DFT results

MgSiO3 post-perovskite (Cmcm) was studied in rigid-ion Morse (force field), where its volume equals 9 Å^3/atom. Experiment gives MgSiO3 (Pbca) a volume of 10.42 Å³/atom (diffraction).
Within r²SCAN+D3(BJ), KRuOCl4 (C2/m) is found to have a volume of 22 Å^3/atom.
orthorhombic AlCo2Zr2 (Immm) was studied in r²SCAN, where its volume equals 16 Å^3/atom.
ScBr3 (R-3) was studied in HSE06+D3, where its volume equals 32 Å^3/atom.